Within r²SCAN+rVV10, CsPHSe3 (space group C2/m) is found to have a formation energy of -0.57 eV/atom.
Cu2HgSnTe2Se2 (space group C2) was studied in r²SCAN+rVV10, where its formation energy equals -0.23 eV/atom.
Within r²SCAN, Ir₂LaO₆ (space group P3̄1m) is found to have a formation energy of -1.66 eV/atom.
Ba2ThS6 (space group P42/nmc) was studied in r²SCAN+rVV10, where its formation energy equals -1.95 eV/atom.
Within r²SCAN, Mo₃Cs₂O₁₀ (space group C2/c) is found to have a formation energy of -2.22 eV/atom. Experiment gives it a formation enthalpy of -3075 kJ/mol (monoclinic, powder, 298.15 K, solution calorimetry).
Cu₂YLaO₂Se₂ (space group P4mm) was studied in r²SCAN, where its formation energy equals -2.19 eV/atom.
HfP₂Se₆ (space group R3) was studied in r²SCAN+rVV10, where its formation energy equals -0.58 eV/atom.
Within r²SCAN, Nd₄O₄Se₃ (space group Amm2) is found to have a formation energy of -3.02 eV/atom.